Q: What does PBE give for the trigonal TiMoN2 (10-10) surface (#164) (7.4 Å thick)?
A: The electron work function is 4.31 eV.

Q: What does PET-MAD-S 1.6 (machine-learned potential) give for a Si_C^{×} center (site 3 of 3) in monoclinic SiC (#5) (30-atom supercell, C-rich conditions)?
A: The ΔEf is -0.67 eV.

Q: What does PBE give for a V_S^{×} center (4-fold site) in covellite CuS (#194) (36-atom supercell, S-rich conditions)?
A: The ΔEf is 1.44 eV.

Q: What does PBE+D3 give for the thortveitite-type Cd2As2O7 (110) surface (16.7 Å thick)?
A: The IP is 7.24 eV.

Q: What does HSE06 give for MgZn3O4 (Cm) (under -2.4% of biaxial strain in the (11-20) plane)?
A: The calculated largest energy gap near the Fermi level is 2.964 eV and the calculated energy gap between occupied and unoccupied states is 2.964 eV.
When MgZn3O4 (alloy, P63mc) is measured, the band gap is 3.83 eV (film, optical absorption).

Q: What does HSE06 give for the tetragonal YScInN3 (110) surface (#107) (9.5 Å thick)?
A: The calculated bandgap is 1.60 eV.

Q: What does PBE give for the trigonal HgZnTe2 (11-20) surface (#156) (6.8 Å thick)?
A: The electron affinity χ is 3.91 eV.

Q: What does PBEsol give for tetragonal CdCr2S4 (#141)?
A: The largest on-site spin moment is 2.713 μB.
As measured, CdCr2S4 (normal cubic spinel, Fd-3m) has an ordered moment of 3 μB (single crystal, for Cr, 2 K, SQUID magnetometry).